When orthorhombic AgGa11O17 (space group Cmcm) is calculated with r²SCAN, the compression modulus is 133 GPa.
When YFe2O5 (space group P-1) is calculated with r2SCAN+U, the compression modulus is 148 GPa.
We ran r2SCAN+rVV10 on Ga2S3 (space group P-3m1) and found that its compression modulus is 42 GPa. Measurements on Ga2S3 (Cc) find a bulk modulus of 49 GPa (powder, high-pressure X-ray diffraction data of Lai et al.).
We ran r²SCAN on monoclinic YGeNbO6 (space group P21/c) and found that its compression modulus is 142 GPa.
We ran r2SCAN+rVV10 on tetragonal SnTe3 (space group P4/mmm) and found that its compression modulus is 50 GPa.
We ran r2SCAN+U on cubic CoSc2O4 (space group Fd-3m) and found that its compression modulus is 165 GPa.
We ran r²SCAN on monoclinic Y2Hf3N6 (space group C2/m) and found that its compression modulus is 186 GPa.
We ran r²SCAN on BaLa3Ru7IrB8 (space group P-1) and found that its compression modulus is 168 GPa.
We ran r²SCAN on orthorhombic BaYHO2 (space group Imma) and found that its compression modulus is 83 GPa.
We ran r²SCAN on LiY2Br3 (space group I4/mmm) and found that its compression modulus is 28 GPa.
When orthorhombic YZr2V3N3 (space group Pmm2) is calculated with r²SCAN, the compression modulus is 190 GPa.
When Sr3In4Ga2As6 (space group C2/m) is calculated with r²SCAN, the compression modulus is 52 GPa.
We ran r²SCAN on triclinic TlVO3 (space group P-1) and found that its compression modulus is 22 GPa.
When monoclinic BaCr4S7 (space group P21/c) is calculated with r²SCAN, the compression modulus is 63 GPa.
We ran r²SCAN on tetragonal Cd3SiAs2S2 (space group P-4m2) and found that its compression modulus is 63 GPa.
We ran r2SCAN+U on V3(PO4)2 (space group Pmna) and found that its compression modulus is 153 GPa.
When tetragonal MgNiAl2 (space group P4/mmm) is calculated with r²SCAN, the compression modulus is 92 GPa.
When orthorhombic RbPd3GeSi (space group Ima2) is calculated with r²SCAN, the compression modulus is 91 GPa.
When PaBeAl3C4 (space group Cm) is calculated with r²SCAN, the compression modulus is 171 GPa.
When monoclinic Pt2SbAs3 (space group P21) is calculated with r2SCAN+rVV10, the compression modulus is 146 GPa.
When tetragonal Mn2Al2Si (space group P4/nmm) is calculated with r²SCAN, the compression modulus is 126 GPa.
When tetragonal HoIr2Si2 (space group P4/nmm) is calculated with r²SCAN, the compression modulus is 198 GPa.
When cubic NaCu3O4 (space group Pm-3n) is calculated with r2SCAN+U, the compression modulus is 166 GPa.
We ran r²SCAN on tetragonal K2PdSi5S12 (space group I4/mcm) and found that its compression modulus is 15 GPa.
When KNa7Ba4Mg4(PO4)8 (space group P1) is calculated with r²SCAN, the compression modulus is 87 GPa.
When triclinic Sr6Nb2O11 (space group P1) is calculated with r2SCAN+rVV10, the compression modulus is 102 GPa.
We ran r2SCAN+rVV10 on trigonal Al3AsSe6 (space group P31m) and found that its compression modulus is 27 GPa.
When rhombohedral Ga2Ge2AsTe (space group R3m) is calculated with r2SCAN+rVV10, the compression modulus is 44 GPa.
We ran r2SCAN+rVV10 on rhombohedral In4TiSe2S6 (space group R3m) and found that its compression modulus is 54 GPa.
When orthorhombic Rb2CdZnH2Te2 (space group Pmc21) is calculated with r2SCAN+rVV10, the compression modulus is 26 GPa.
When monoclinic Li2Si4O9 (space group P21/c) is calculated with r²SCAN, the compression modulus is 60 GPa.
When orthorhombic Pt3Ga2Si4 (space group Pmmn) is calculated with r²SCAN, the compression modulus is 158 GPa.